DFT (r2SCAN) gives AuVO3 (space group Cm) a hole mass (harmonic mean over directions) of 0.882 m_e, a shear modulus (Hill average) of 20.70 GPa, a Young's modulus (Hill average) of 56.35 GPa, a Poisson's ratio (Hill average) of 0.361 and a longitudinal speed of sound in a polycrystal of 3.916 km/s.
In experiments on MgGeO3 (Pbca), the optical gap is 5.68 eV (polycrystal, 295 K, diffuse reflectance). QSGW gives magnesium metagermanate (MgGeO3) (space group P21/m) a computed smallest direct gap of 7.754 eV.
DFT (PBEsol) predicts that KNaLiVTe4 (space group I-4) has a mean electron effective mass of 0.60 electron masses.
OFR2 gives Sc3SbTe2 (space group Immm) (remark: doubtful: it includes the strain energy of another functional's geometry) a formation energy of -1.2 eV per atom.
hybrid DFT (HSE06) gives Y3PdZn2 (space group P4/mmm) a bulk modulus of 69 GPa.
DFT (r2SCAN) gives ordered YHfGe0.5Si0.5 (space group P4mm) (same cell size and shape as Y2Ti2GeSi) a resistivity at 300 K of 57 μΩ cm.
DFT (PBEsol) predicts that ordered AlAs0.8Sb0.2 (space group I-4) (-0.8% [001] uniaxial strain) has a computed band gap of 1.2 eV.
DFT (PBEsol) predicts that Sn2C (space group I-4m2) has a density of states within about 0.4 eV of the Fermi level of 0.343 states/eV per atom and a highest zone-centre vibration of the computed cell of 627.1 cm⁻¹.